| compound | symmetry | case | functional | remark | volume [Å³/atom] | measured |
|---|---|---|---|---|---|---|
| CS14 | R-3m, no. 166 | under an applied pressure of 6 GPa | r²SCAN+D4 | - | 20.1 | CS14 (R-3m) at ambient pressure: volume = 25.30 Å³/atom (diffraction) |
| SrGeV2O8 | C2/m | - | r2SCAN meta-GGA | - | 13.7 | - |
| ordered In0.75Al0.25P0.75As0.25 | R3m, no. 160 | - | HSE06 hybrid DFT | - | 25.0 | - |
| ordered Ga0.25Al0.75As0.75Sb0.25 | Cm, no. 8 | - | GFN1-xTB (tight binding) | - | 23.2 | - |
| Mo-Ni-Al compound MoNiAl | P-6m2, no. 187 | - | HSE06 hybrid DFT | doubtful | 13.6 | - |
| Y-Pt-Au compound YPtAu2 | P4/mmm, no. 123 | - | TM | - | 18.6 | - |
| trigonal silver dicyanamide (AgC2N3) | - | under uniaxial strain of +1% in the [1-100] direction | r2SCAN meta-GGA | doubtful: two programs disagree under PBEsol | 14.4 | unstrained AgC2N3 (Pnma): volume = 14.53 Å³/atom (diffraction) |
| ZrMoN | P4/nmm | at 8 GPa | DFT (PBEsol) | - | 12.8 | - |
| LiYSSe | R3m, no. 160 | - | SevenNet-0+D3(BJ) (machine-learned potential) | - | 20.8 | - |
| YRuAl2 | Cmcm | - | HSE06 hybrid DFT | - | 18.8 | - |
| SO2Cl2 | Fdd2 | at 4 GPa | vdW-DF-cx | - | 17.1 | - |
| monteponite (CdO) | - | (001) biaxial strain, ε = -0.8% | HSE06 hybrid DFT | - | 12.9 | unstrained CdO (Fm-3m): volume = 12.95 Å³/atom (diffraction) |